| compound | symmetry | method | shear modulus [GPa] | Young's modulus [GPa] | expt. |
|---|---|---|---|---|---|
| Pb3Te2Se | P-3m1, trigonal | r2SCAN+rVV10 | 28 | 71 | - |
| Al2WCN2 | P3m1 | DFT (PBEsol) | 120 | 309 | - |
| AgMnF6 | P-1, triclinic | r2SCAN+U | 18 | 45 | - |
| Ba2InPaS6 | P21/c, monoclinic | r2SCAN meta-GGA | 25 | 68 | - |
| Mg3H4O | P3m1, trigonal | r2SCAN+rVV10 | 24 | 58 | - |
| BaSnGe | Pnma, orthorhombic | r2SCAN meta-GGA | 12 | 31 | - |
| LiCr(CO3)2 | R-3 | r2SCAN+U | 55 | 135 | - |
| FeTi6SbO16 | C2/m, monoclinic | r2SCAN+U | 116 | 297 | - |
| GeSiSe4 | I-4, tetragonal | r2SCAN meta-GGA | 15 | 37 | - |
| VO2F (vanadium dioxyfluoride) | Cc, monoclinic | r2SCAN meta-GGA | 30 | 68 | - |
| HfVTe | P4/nmm | r2SCAN meta-GGA | 31 | 75 | - |
| Tb8P2Se7 | P-31m, trigonal | r2SCAN meta-GGA | 48 | 118 | - |
| Sr5Ti8Sn3O24 | Pmm2, orthorhombic | r2SCAN meta-GGA | 40 | 101 | - |
| antiperovskite Ba3SnO | Pm-3m, cubic | r2SCAN+rVV10 | 29 | 71 | - |
| Hf2TiIr3Zn3 | Cmcm | r2SCAN meta-GGA | 76 | 200 | - |
| Ba3C4N2 | P21/c, monoclinic | r2SCAN meta-GGA | 20 | 52 | - |
| PaMnGe | C2/m, monoclinic | r2SCAN meta-GGA | 70 | 177 | - |
| YScGaSbO7 | Ima2 | r2SCAN meta-GGA | 92 | 231 | - |
| Mg31ZnO32 | P4/mmm, tetragonal | r2SCAN meta-GGA | 133 | 315 | - |
| BeScAlTiO6 | P21/c, monoclinic | r2SCAN meta-GGA | 108 | 275 | - |
| CaHf5TiTaCo7Sb8 | R3m, rhombohedral | DFT (PBEsol) | 72 | 181 | - |
| rutile-type nickel fluoride | - | r2SCAN+U | 43 | 117 | shear modulus 45.2 GPa (single crystal, Voigt-Reuss-Hill average of measured single-crystal constants) |
| hexagonal tungsten mononitride | P-6m2, hexagonal | r2SCAN meta-GGA | 177 | 463 | WN (phase not stated): Young's modulus 390 GPa (single crystal) |
| Bi2FeGaO6 | Pc, monoclinic | r2SCAN+U | 40.6 | 108 | - |
| Pb4Hf3TiO12 | Pc, monoclinic | r2SCAN meta-GGA | 60 | 151 | - |
| KMgPO4·H2O | Pc, monoclinic | r2SCAN meta-GGA | 28.7 | 73 | - |
| Zr2NbBeB5 | P3m1 | r2SCAN meta-GGA | 225 | 515 | - |
| ScIrTe3 | Pca21, orthorhombic | r2SCAN meta-GGA | 30 | 78 | - |
| Sc2RhN | P4mm | DFT (PBEsol) | 92 | 235 | - |
| Cu2ZrTe3 | C2/m, monoclinic | r2SCAN+rVV10 | 26 | 66 | - |
| CoPtO3 | R-3, rhombohedral | r2SCAN meta-GGA | 61 | 165 | - |
| V3(O2)F13 | C2, monoclinic | r2SCAN+U+rVV10 | 6.3 | 15.6 | - |